Simulation summary

r²SCAN+rVV10 gives BaSrAg2As2 (space group No. 164) a cell volume per atom of 25.8 Å^3/atom. r²SCAN gives Cu2ZrSeS2 (space group No. 12) a cell volume per atom of 20.2 Å^3/atom. r²SCAN+rVV10 predicts that olivine-type Ca2GeS4 has a cell volume per atom of 25.0 Å^3/atom. r²SCAN+U predicts that Sr3CrTi2O9 (space group No. 12) has a cell volume per atom of 11.7 Å^3/atom. r²SCAN predicts that Bi2Ge3S6 (space group No. 12) has a cell volume per atom of 24.2 Å^3/atom. r²SCAN predicts that BaH2SiP4O14 (space group No. 2) has a cell volume per atom of 11.7 Å^3/atom. In experiments on it, the volume is 11.63 Å³/atom (diffraction). r²SCAN gives LiPdGaF6 (space group No. 163) a cell volume per atom of 11.3 Å^3/atom. r²SCAN+rVV10 gives Cs2AgAuCl6 (space group No. 139) a cell volume per atom of 28.4 Å^3/atom. Measurements on it find a volume of 29.98 Å³/atom (diffraction). r²SCAN predicts that SrAg2S2 (space group No. 164) has a cell volume per atom of 22.3 Å^3/atom. r²SCAN+rVV10 gives BaAsS2 (space group P21/c) a cell volume per atom of 27.6 Å^3/atom. r²SCAN gives ullmannite-type PdSbS (space group No. 198) a cell volume per atom of 20.3 Å^3/atom. r²SCAN gives La2OSeF2 (space group No. 166) a cell volume per atom of 18.5 Å^3/atom.